When CaCO3 [P321] is calculated with MACE-MPA-0 (machine-learned potential), the volume is 12.7 Å³ per atom. When CaCO3 (R-3c) is measured, the volume is 12.27 Å³/atom (diffraction).
When ZrSSe [P-3m1] is calculated with r2SCAN+rVV10, the volume is 24.2 Å³ per atom.
When Mo₃Se₅TaTe₃ [Pm] is calculated with DFT-LDA, the volume is 21.7 Å³ per atom.
When ordered Mg₀.₅Zn₀.₅O [R3̄m] (-1.6% [11̄00] uniaxial strain) is calculated with rev-vdW-DF2, the volume is 9.8 Å³ per atom.
We ran PBE+D3(BJ) on Mo3ReS8 [P-6m2] and found that its volume is 17.1 Å³ per atom.
When Hf₄SnZn [C2/m] (biaxial ε_∥ = -1.5%, (001) plane) is calculated with DFT (PBEsol), the volume is 20.0 Å³ per atom.
When Mn₂O₈SSe [Amm2] (biaxial ε_∥ = +2%, (001) plane) is calculated with r2SCAN meta-GGA, the volume is 12.8 Å³ per atom.
We ran SevenNet-0 (machine-learned potential) on AgCdO₄V [Pnma] (-2.4% [001] uniaxial strain) and found that its volume is 14.0 Å³ per atom. In experiments on unstrained AgCdO4V (Pnma), the volume is 13.29 Å³/atom (diffraction).